First-principles data

Compound  Symmetry  Case  experiment  Theory  Remark  Volume [Å³/atom]
K₃TaO₈  I4̄2m, No. 121  ε_biax = -1.5% in the (001) plane  -  PBEsol  -  14.7
Pb₂ZrTiO₆  Fm3̄m, No. 225  under an applied pressure of 2.5 GPa  -  r2SCAN  -  13.1
Cd₂AsBr  R3m, No. 160  -  -  PET-OMat-S (machine-learned potential)  -  33.1
ZB GaAs  -  -  volume 22.59 Å³/atom (diffraction)  PBE  -  23.7
RbBiO2  C2/c  -  -  MACE-MPA-0 (machine-learned potential)  -  23.3
Ti3Cu2Ag  Pmmn  -  -  r2SCAN  -  15.1
Cr2CGe MAX phase  P63/mmc  -  -  MACE-MPA-0 (machine-learned potential)  -  11.0
NiSn3O2F10  C2/m  -  -  PBE+U  -  13.6
LiPd  P6̄m2, No. 187  -  volume 13.76 Å³/atom (diffraction)  PBE  -  14.2
Sn₂C₃Si₃  P3m1, No. 156  -  -  PBEsol  -  17.0
half-Heusler HfNiSi  -  -  -  PW91  -  16.2
TiTaNb2N4  P4/mmm  -  -  PBEsol  -  10.2
NaCaAsO₄  Pnma, No. 62  ε_biax = +4.5% in the (001) plane  unstrained NaCaAsO4 (Pnma): volume 14.32 Å³/atom (173 K, diffraction)  PET-OMat-S (machine-learned potential)  -  15.7
Gd2O2Te  I4/mmm  -  volume 19.67 Å³/atom (diffraction)  MACE-MPA-0+D3(BJ) (machine-learned potential)  -  19.3
Ba2Ru2N3F3  Fmm2  -  -  PBE  -  19.6
MnFe₃  Pmm2, No. 25  ε_biax = +1.6% in the (010) plane  -  MEAM (force field)  -  12.1
PdNi₃Ge₄  Pm, No. 6  under an applied pressure of 10 GPa  -  PBE  -  13.7
Pt₂Si  P6₃/mmc, No. 194  under an applied pressure of 6 GPa  Pt2Si (I4/mmm) at ambient pressure: volume 15.49 Å³/atom (diffraction)  MACE-MPA-0 (machine-learned potential)  doubtful: it relaxed to a cell whose proportions differ from the given one's by over 8%  14.5
NbW₃Ge₂Si₆  Cm, No. 8  -  -  PET-MAD-S 1.6 (machine-learned potential)  -  14.0
Ta₃VO₁₀  Pm, No. 6  ε_biax = -0.8% in the (001) plane  -  PET-OMat-S+D3(BJ) (machine-learned potential)  -  13.5
BaCaHfTiO₆  I4̄, No. 82  under an applied pressure of 2.5 GPa  -  LDA  -  12.2
Li₂CaSi  Fm3̄m, No. 225  -  -  PBE  -  17.8
beta-quartz SiO₂  -  ε_biax = -1.2% in the (0001) plane  unstrained SiO2 (P6222): volume 13.23 Å³/atom (diffraction)  non-SCC DFTB (tight binding)  -  12.9
NbMoRuAu  F4̄3m, No. 216  under an applied pressure of 2 GPa  -  PET-OMat-S (machine-learned potential)  -  16.5